compound, symmetry, system, measured, theory, remark, result
GeSi3O8, P312, P312 order with 50% unlike pairs, -, r²SCAN, -, crystal density 2.453 g/cc; avg. NN distance r_NN 1.618 Å; unit-cell parameter a 5.053 Å; lattice parameter c 17.44 Å
WS3, P-421m, -, -, RPBE, -, electronic density of states near the Fermi level (within about 0.4 eV) 0.594 states/eV per atom
WTiO₄, #65, -1% [100] uniaxial strain, -, GGA-PBE, -, longest Ti bond length in the first coordination shell 2.023 Å; mean transverse strain ε_trans 0.199 %
KNaGeF₆, #216, -, -, GGA-PBEsol, -, B_0 36 GPa
MoSeTe, -, sheet, -, LDA, doubtful, EA 4.86 eV
α-TiNBr, Pmmn, -, "a = 3.927, b = 3.349, c = 8.332 Å (on the paper's own axes)", PBE+D3(BJ), -, unit-cell parameter a 3.347 Å; lattice parameter b 3.925 Å; lattice parameter c 8.265 Å; crystal density 4.336 g/cc; avg. NN distance r_NN 2.199 Å; shortest center-to-vertex distance in the N coordination polyhedron 2.000 Å
WMoSe₃S, #156, -, -, PET-OMat-S (machine-learned potential), doubtful: it includes the strain energy of another functional's geometry, ΔH_f -0.64 eV/atom
CuPt-type InGaP₂, -, at a pressure of 1.5 GPa, -, MACE-MPA-0 (machine-learned potential), -, volume per atom 23.4 Å³/atom